tetragonal CdMnOS (No. 129) / r2SCAN (remark: not the ground state) / density 5.151 g/cm³ / mean distance to the nearest neighbour 2.333 Å / lattice constant a 3.890 Å / lattice constant c 9.179 Å / mean distance from the Mn site to its 4 nearest neighbours 2.029 Å
Sc2Rh4Cu2B (I4/mmm) / PBEsol / density of states within about 0.2 eV of the Fermi level 0.288 states/eV per atom / shear modulus (Hill average) 72.39 GPa / Young's modulus (Hill average) 192.8 GPa / elastic constant C11 338.4 GPa / elastic constant C12 100.6 GPa / elastic constant C13 145.6 GPa
Mg2GaAl3O8 (R3m) / PBEsol / shear modulus (Hill average) 99.68 GPa / Young's modulus (Hill average) 254.1 GPa / elastic constant C11 353.3 GPa / elastic constant C12 120.0 GPa / elastic constant C13 95.65 GPa
orthorhombic SnAl₂GeP₄ (No. 42) / PET-MAD-S 1.6 (machine-learned potential) / volume 21 Å³ per atom
monoclinic Mg₃Al₂P₄ (No. 15), under 6 GPa / optB86b-vdW / onset of strong absorption (10 per μm) 2.694 eV / reflectance at 589 nm 33.43 % / refractive index at 589 nm 3.740 / extinction coefficient at 589 nm 0.064 / refractive index at 193 nm 1.272 / extinction coefficient at 193 nm 2.848
rhombohedral TiSHBr (No. 160), same cell size and shape as TiSHCl / r²SCAN+D3(BJ) / onset of strong absorption (10 per μm) 1.705 eV / reflectance at 589 nm 29.98 % / refractive index at 589 nm 3.297 / extinction coefficient at 589 nm 0.607 / refractive index at 193 nm 1.288 / extinction coefficient at 193 nm 1.683
PuGa3 (Pm-3m) / r2SCAN (remark: doubtful) / shear modulus (Hill average) 22.63 GPa / Young's modulus (Hill average) 62.45 GPa / Poisson's ratio (Hill average) 0.380 / longitudinal speed of sound in a polycrystal 3.439 km/s / transverse speed of sound in a polycrystal 1.512 km/s / elastic Debye temperature 190.4 K
NbPt4Se10 (C2/m) / PBEsol+DMFT / largest lasting moment of a d shell in the paramagnet 0.419 μB / largest instantaneous moment of a d shell 1.723 μB / mass enhancement of the quasiparticles 1.213
triclinic C₂₀H₁₆Br₂ (No. 2), (001) biaxial strain, ε = -0.75% / HSE06+D3 / theoretical band gap 4.2 eV
antifluorite Be₂C / PET-MAD-S 1.6 (machine-learned potential) / volume 7 Å³ per atom [experiment: volume = 6.77 Å³/atom (diffraction)]
tetragonal ZrRhAl₅ (No. 123) / SCAN / theoretical band gap 0.0 eV
monoclinic C₆H₆S₆ (No. 14), under 3 GPa / rVV10 / mean electron effective mass 1.32 electron masses